Simulation summary

bismuthinite (bismuth sulfide) was studied in RPBE, where its hole mass (harmonic mean over directions) equals 1.421 m_e.
Within PBE0, PbGeSSe (Pm) (+1.2% biaxial strain in the (001) plane) is found to have a calculated band gap of 1.9 eV.
Within PBEsol, Si₇C (P4̄3m) is found to have a bulk modulus of 110 GPa.
lead zirconate (PbZrO₃) (I4/m) (constrained to the PbTiO₃ lattice) was studied in PBE, where its electron effective mass equals 0.34 electron masses.
magnesium zinc oxide (MgZn₃O₄) (Cm) was studied in MACE-MPA-0 (machine-learned potential), where its lowest optical phonon at the zone centre (negative if imaginary) equals 100.2 cm⁻¹.
Measurements on SbSI (Pnma) find a volume of 29.49 Å³/atom (diffraction). SbSI (Pnma) was studied in LDA, where its volume equals 27 Å³ per atom.
CaPbZr2O6 (Pmm2) was studied in MACE-MPA-0 (machine-learned potential) (remark: without LO-TO splitting), where its highest zone-center phonon equals 713 cm⁻¹.
Within PBEsol, barium niobium antimonide (BaNbSb₂) (I4/mmm) is found to have a volume of 29 Å³ per atom.